DFT results

Formula; Space group; Case; Functional; Remark; Result; experiment
Se₃Y₂(001) surface; Fddd; t_film = 12.1 Å; HISS; -; calculated bandgap 2.9 eV; -
Sr4S3; R-3m; (10-11) surface, 10.9 Å film; rev-vdW-DF2; -; DOS near E_F (about ±0.2 eV) 0.350 states/eV per atom; -
O₃Sn₂; R3̄; 2D form, 2L; HSE06; -; CBM effective mass 0.82 m0; -
Cl₆Na₂ScTl; R3; neutral point defect Clᵢ, vs. pure elements, 40 atoms/cell; WC; doubtful: it includes the strain energy of another functional's geometry; formation energy E_f 0.5 eV; -
stannite-type CdCu₂SnTe₄; -; point defect Zr_Cd, 1-in-4 replacement; r2SCAN; doubtful; ΔE_sub -0.3 eV; -
WMnNi2; I4/mmm; -; PET-OMat-S (machine-learned potential); without LO-TO splitting; maximum zone-center phonon frequency (no LO-TO splitting) 255 cm^-1; -
Ba2Pd4SnSb3; P-4m2; -; r2SCAN; -; "cell length a 4.738 angstrom; cell parameter along the c axis 10.89 angstrom"; -
BaSiSe3; C2/m; (001) surface, 5.3 Å film; PBEsol; -; calculated min. direct gap 2.557 eV; -
NaVF4; P21/c; (001) surface, 7.3 Å film; HISS; -; magnetic moment 0.3 μ_B/atom; -
Cl₄HgIn₂Pb(010) surface; C2/m; t_film = 8.7 Å; PBEsol; -; surface energy σ 0.2 J/m²; -
L12 Co₃Ti; -; -; PBEsol; -; V/N 11 A^3/atom; volume = 11.80 Å³/atom (diffraction)
AlCo₈(001) surface; I4/mmm; t_film = 7.0 Å; r2SCAN+rVV10; -; "DOS near E_F (about ±0.2 eV) 0.698 states/eV per atom; degree of spin polarisation around E_F -47.53 %; max. atomic spin moment m_s 1.968 μB"; -